r2SCAN run on Mg3PuZr2N6 (C2/m) finished: site moments (Pu) = 3.57 μB
r2SCAN+U+rVV10 run on RbCoCl3 (P63/mmc) finished: largest spin moment within a sphere = 2.66 μB, best other order less best altermagnet = -0.7 meV per magnetic atom; vs experiment: ordered moment = 3.19 μB (for Co, 1.5 K, neutron powder diffraction)
r2SCAN+U shifted to the HSE06 gap run on Mn2Si2O7 (Cmcm) finished: onset of direct absorption at 1 per μm = 3.29 eV, computed onset above band gap = 0.13 eV, onset of direct absorption at 10 per μm = 3.53 eV, direct absorption at 589 nm = 0.00 per μm, efficiency of an ideal solar cell 0.5 μm thick by direct absorption = 2.1 %
r2SCAN run on Cu5AgAu4 (P4/mmm) finished: electrons per atom (filled shells, Cu 3d) = 9.8, band centre from the Fermi level (filled shells, Cu 3d) = -2.54 eV, electrons per atom (filled shells, Ag 4d) = 9.8, band centre from the Fermi level (filled shells, Ag 4d) = -5.14 eV, electrons per atom (filled shells, Au 5d) = 9.7, band centre from the Fermi level (filled shells, Au 5d) = -4.89 eV
r2SCAN run on Mg2MnIr5B2 (P4/mbm), 193Ir Mössbauer spectrum finished: mean isomer shift against Ir metal = -0.12 mm/s
r2SCAN run on Sr6MgPd (Amm2) (remark: metallic, and in good metals electrons carry most of the heat) finished: bulk over shear modulus = 2.24, longitudinal sound speed = 2.73 km/s, transverse sound speed = 1.44 km/s, mean sound speed = 1.61 km/s, Debye temperature = 135 K, minimum lattice thermal conductivity = 0.25 W/(m K)
r2SCAN+rVV10 run on La2SnTe5 (Pbam) finished: mean Bader charge (La) = 1.72 e, mean Bader charge (Sn) = 0.81 e, mean Bader charge (Te) = -0.85 e
r2SCAN run on RhGaAl4 (I41/amd) finished: volume = 17.3 Å³ per atom
r2SCAN run on ScInF4 (C2/c) finished: elastic constant (C46) = -2.1 GPa
r2SCAN+rVV10 run on Sn2Te2Se (R-3m) finished: field gradient Vzz (Sn) = 0.50 ×10²¹ V/m², field gradient's asymmetry (Sn) = 0.00, field gradient Vzz (Se) = -5.11 ×10²¹ V/m², field gradient's asymmetry (Se) = 0.00
r2SCAN run on NbFeNiAl (F-43m) finished: magnetic moment = 0.50 μB per atom
r2SCAN run on Mn3Cu4Ge2 (P-62m) finished: quadrupole coupling size (Ge) = 41.4 MHz, highest NQR line (Ge) = 6.90 MHz
r2SCAN run on KYbS2 (R-3m) finished: sizes of spin moments (with spin-orbit coupling, Yb) = 0.69 μB
r2SCAN run on La4Sn2N (P21/m) finished: plasma frequency = 0.91 eV, rms Fermi velocity = 2.30 ×10⁵ m/s, resistivity times mean free path = 144 ×10⁻¹⁶ Ω m², lowest plasma frequency = 0.67 eV, highest plasma frequency = 1.08 eV, resistivity times mean free path along best axis = 117 ×10⁻¹⁶ Ω m²
r2SCAN run on AcRhSiN (P4/nmm) finished: plasma frequency = 3.87 eV, rms Fermi velocity = 5.93 ×10⁵ m/s, resistivity times mean free path = 20.2 ×10⁻¹⁶ Ω m², lowest plasma frequency = 3.71 eV, highest plasma frequency = 4.16 eV, resistivity times mean free path along best axis = 18.2 ×10⁻¹⁶ Ω m²
r2SCAN run on Hf4C3S (P63/mmc) finished: states at the Fermi level per eV per atom of its element (Hf 5d) = 0.36, states at the Fermi level per eV per atom of its element (C 2p) = 0.064, states at the Fermi level per eV per atom of its element (S 3p) = 0.034
r2SCAN+U run on Na5CoO2(CO3) (P2) finished: electron mass (along b) = 0.56 m_e, electron mass (along a) = 1.2 m_e
r2SCAN run on ZnGa4Al (C2/c) finished: unscreened plasma energy of free electrons = 9.18 eV, least unscreened plasma energy over polarisations = 8.47 eV, lowest plasmon = 13.85 eV, plasmonic quality −ε1/ε2 at 633 nm = 1.8, sunlight absorbed by an opaque piece = 12 %, daylight through a 10 nm film = 9 %
r2SCAN run on Ni6IrCu (P4/mmm) finished: bulk modulus = 221 GPa
r2SCAN+rVV10 run on Cd2ZnSe2S (Cmc21) finished: elastic constant (C11) = 89.3 GPa, elastic constant (C12) = 52.6 GPa, elastic constant (C13) = 43.2 GPa, elastic constant (C22) = 88.3 GPa, elastic constant (C23) = 43.0 GPa, elastic constant (C33) = 98.7 GPa
r2SCAN+rVV10 run on AgNpI6 (C2/m), recoil-free γ-ray resonance absorption by neptunium-237 finished: isomer shift against NpAl2 (Np) = 1 mm/s
r2SCAN + SOC run on Sr4CaO5 (I4/m) finished: r2SCAN gap with the coupling = 3.85 eV
r2SCAN+rVV10 run on TlPrTe2 (R-3m) finished: distance to the next valence band = 0.89 eV
r2SCAN+rVV10 run on CuTcCl6 (C2/m) finished: nearest neighbours (Cu–Cl) = 2.30 Å, nearest neighbours (Tc–Cl) = 2.32 Å